First-principles data

## alpha-quartz silica, Li at an interstitial site
r2SCAN, against HSE06's band edges results
donor energy level below the bottom of the conduction band: 1.41 eV
deepest defect level measured from the nearest band edge: 1.41 eV

## Ag8Cd16Ga7AsS32 (Cm, #8)
r2SCANh results
total magnetic moment per atom: 0.0 μB per atom

## FeCo4Ga (P3m1, #156)
DFT-r2SCAN results
total magnetic moment per atom: 1.6 μB per atom

## NaTl7Ti8W8O40F8 (Cm, #8)
r2SCANh results
total magnetic moment per atom: 0.0 μB per atom

## Zr7VMo8O32 (C2)
r2SCAN+U results
bulk elastic modulus: 220 GPa

## calcium tellurite (CaTeO3) (P2_1, #4)
DFT-r2SCAN results
total magnetic moment per atom: 0.0 μB per atom

## Ba2HfS4 (I4/mmm, #139)
r2SCANh results
calculated band-gap energy: 1.7 eV

## SnMoF5 (C2/c, #15)
r2SCAN+U results
total magnetic moment per atom: 0.0 μB per atom

## Ca2Ge3O8 (R-3m, #166)
DFT-HSE06 results
total magnetic moment per atom: 0.0 μB per atom

## PbTi3O7 (P2_1/m, #11)
DFT-r2SCAN results
crystallographic density Dx: 5.74 g cm⁻³
formation energy with respect to competing phases: -8 meV atom⁻¹
cohesive energy: 6.32 eV atom⁻¹
lab value: density = 5790 kg/m³ (monoclinic)

## Pb15Tm8CdSb8O48 (P1, #1)
r2SCANh results
heat of formation: -2.1 eV atom⁻¹

## Ir3Al (Imm2), (011) surface
DFT-r2SCAN results
surface energy σ: 2.4 J/m2

## ZrTi2Bi (Cmcm)
DFT-r2SCAN results
heat of formation: -0.2 eV atom⁻¹

## Sc3Ni2In4 (P-6, #174)
BEEF-vdW results
total magnetic moment per atom: 0.0 μB per atom

## Fe3Co4Si (I4/mmm), (114) surface
DFT-r2SCAN results
adsorption energy of intact H2O (r²SCAN): -0.58 eV

## Zr5NiGe3 (P6_3/mcm, #193), (10-11) face, no spin
DFT-r2SCAN results
remark: perhaps lowered by a distortion
surface energy σ: 1.7 J/m2

## Cu2ZrCl6 (P1, #1), (010) face
r2SCAN+D4 results
surface energy σ: 0.1 J/m2

## Hf3Si (P4_2/n, #86)
DFT-r2SCAN results
crystal elongation from the Wulff construction: 1
flatness of the crystal's equilibrium form: 1.01
largest {hkl} Wulff area fraction: 21 %
average surface energy γ_avg of the Wulff particle: 2.13 J/m2
E_form (5 nm NP): -0.228 eV atom⁻¹
sphericity of the equilibrium crystal shape: 0.97

## Y4Se3 (Cmmm, #65)
DFT-r2SCAN results
mean atomic volume: 26 Å³/atom

## ScNi4Sn (F-43m, #216)
DFT-r2SCAN results
Ead of O using r²SCAN: -0.81 eV
Ead of C using r²SCAN: 1.86 eV
r2SCAN adsorption energy of C relative to that of O: 2.67 eV

## Sr8Pt7ZrTe8O48 (P312)
r2SCANh results
mean atomic volume: 14 Å³/atom

## yttrium hafnate pyrochlore
DD-RSH-CAM with spin-orbit coupling results
calculated band-gap energy: 6.0 eV

## ordered In0.5Al0.5N (Pna2_1, #33)
DD-r2SCANH with spin-orbit coupling results
calculated band-gap energy: 3.3 eV
lab value: In0.5Al0.5N (alloy, wurtzite, P63mc): optical gap = 2.56 eV (film, sputtered on sapphire, degenerate n-type 10^20-10^21 cm-3, Burstein-Moss shifted)

## Ca12Be17O29 (F-43m)
DFT-r2SCAN results
mean atomic volume: 12 Å³/atom
lab value: volume = 11.89 Å³/atom (diffraction)

## InAsS4 (I-4, #82), Br incorporated on the S sublattice
r2SCAN+rVV10, against HSE06's band edges results
donor energy level below the bottom of the conduction band: 1.47 eV
acceptor charge transition level referenced to the VBM: 1.51 eV
deepest defect level measured from the nearest band edge: 1.47 eV

## HgTaTe2 (R-3m, #166), (0001) face
r2SCAN+rVV10 results
surface energy σ: 0.2 J/m2

## chalcopyrite AgGaS2 (I-42d)
G0W0 from r2SCAN (with r2SCAN's spin-orbit coupling added) results
calculated ΔEg (direct minus fundamental, SOC-corrected G0W0): 0.00 eV

## Nb2CuSi2 (P4/mbm, #127), (211) face
DFT-r2SCAN results
surface energy σ: 1.8 J/m2

## Zn3CoFe8O16 (P-4m2, #115)
r2SCAN+U results
formation energy of a surface O vacancy: 3.21 eV

## BaIn2Sb4 (Pnma, #62), compare: mixture
DFT-PBEsol results
PBEsol equilibrium volume: 31.71 Å³/atom
formation energy calculated with the PBEsol functional: -0.376 eV atom⁻¹

## RbGdO2 (R-3m, #166)
an estimate of Ce³⁺'s light (PBEsol ΔSCF and a learned potential's force constants, scaled to measurement) results
estimated Eem (Ce³⁺, 5d→4f): 2.09 eV

## beta-lithium arsenate
DFT-r2SCAN results
calculated band-gap energy: 5.2 eV